At the PBE level, monoclinic Ba2H6CoO6 in P2_1/c (+2.4% biaxial strain in the (010) plane) shows a cell length a of 6.117 Å, a b of 6.359 Å, a lattice parameter c of 10.54 Å, a mass density of 4.267 g/cm³, a mean NN distance of 1.274 Å and a shortest Co nearest-neighbour distance of 2.028 Å. Experiment gives Ba2H6CoO6 (P21/c) a = 6.085 Å (298 K, diffraction, on the paper's own axes).

According to PBE, monoclinic WSiC2 in Pm (+1% uniaxial strain along [010]) has a cell length a of 5.678 Å, a b of 3.178 Å, a lattice parameter c of 13.14 Å, a mass density of 8.267 g/cm³, a mean NN distance of 1.918 Å and a shortest Si nearest-neighbour distance of 1.843 Å.

According to PBE+D3(BJ), AuSe3 in P4/mmm has a cell length a of 2.781 Å, a lattice parameter c of 11.12 Å, a mass density of 8.376 g/cm³ and a mean NN distance of 2.587 Å.

At the PBEsol level, cubic BiHfLaKO6 in F-43m shows a cell length a of 8.397 Å, a mass density of 7.421 g/cm³ and a mean NN distance of 2.231 Å.

At the PBE level, La4NiCu2Bi8 in I-42m shows a cell length a of 6.563 Å and a lattice parameter c of 19.81 Å.

At the PBE level, orthorhombic TiZrBa2O6 in Pmm2 shows a cell length a of 4.139 Å, a b of 8.179 Å, a lattice parameter c of 4.215 Å, a mass density of 5.932 g/cm³, a mean NN distance of 2.152 Å and a shortest Ti nearest-neighbour distance of 1.819 Å.

At the PBEsol level, trigonal Cd3SeTe2 in P-3m1 (at 1.5 GPa) shows a cell length a of 4.105 Å, a lattice parameter c of 10.23 Å, a mass density of 7.468 g/cm³, a mean NN distance of 2.894 Å, a shortest Te nearest-neighbour distance of 2.957 Å and a longest center-to-vertex distance in the Te coordination polyhedron of 2.975 Å.

At the PBE+U level, orthorhombic Al2CoNa4O6 in Pnnm shows a cell length a of 9.988 Å, a b of 12.01 Å and a lattice parameter c of 3.293 Å.

According to PBE, TiRuV4W2O20 in Pm (+2.4% uniaxial strain along [001]) has a cell length a of 6.823 Å, a b of 5.458 Å, a lattice parameter c of 12.11 Å, a mass density of 3.834 g/cm³, a mean NN distance of 1.753 Å and a shortest O nearest-neighbour distance of 1.678 Å.

According to PBEsol, tetragonal GaZn2CuS4 in I-42m (+1% uniaxial strain along [001]) has a cell length a of 5.298 Å, a lattice parameter c of 10.70 Å, a mass density of 4.336 g/cm³, a mean NN distance of 2.289 Å, a shortest Ga nearest-neighbour distance of 2.293 Å and a longest center-to-vertex distance in the Ga coordination polyhedron of 2.293 Å. As measured, unstrained GaZn2CuS4 (I-42m) has a = 5.363, c = 10.587 Å (299 K, diffraction).

According to PBE, trigonal PbGaIn2Sr2 in P3m1 (remark: doubtful) has a cell length a of 4.816 Å and a lattice parameter c of 9.426 Å.

At the PBE level, orthorhombic TiHfSrBaO6 in Pmmm shows a cell length a of 4.100 Å, a b of 5.755 Å, a lattice parameter c of 5.758 Å, a mass density of 6.689 g/cm³ and a mean NN distance of 2.180 Å.

At the PBE+U level, monoclinic VSe2O6 in P2_1/c shows a cell length a of 5.258 Å, a b of 7.113 Å, a lattice parameter c of 9.242 Å and an angle β between the conventional lattice vectors a and c of 124.1 deg.

According to rev-vdW-DF2, rhombohedral Sn4C3Ge in R3m (+0.8% biaxial strain in the (0001) plane) has a cell length a of 3.751 Å, a lattice parameter c of 37.81 Å, a mass density of 6.309 g/cm³, a mean NN distance of 2.256 Å, a shortest Sn nearest-neighbour distance of 2.201 Å and a longest center-to-vertex distance in the Sn coordination polyhedron of 2.268 Å.

At the r²SCAN level, hexagonal RuScGe in P-62m (-2.4% biaxial strain in the (0001) plane) shows a cell length a of 6.795 Å, a lattice parameter c of 3.566 Å, a mass density of 7.638 g/cm³, a mean NN distance of 2.581 Å, a shortest Sc nearest-neighbour distance of 2.729 Å and a longest center-to-vertex distance in the Sc coordination polyhedron of 2.994 Å. In the lab, unstrained RuScGe (P-62m) shows a = 6.948 Å (Guinier powder X-ray diffraction).

At the PBE level, SnSi2O6 in C222 shows a cell length a of 5.241 Å, a b of 9.611 Å, a lattice parameter c of 5.910 Å, a mass density of 3.022 g/cm³ and a mean NN distance of 1.661 Å.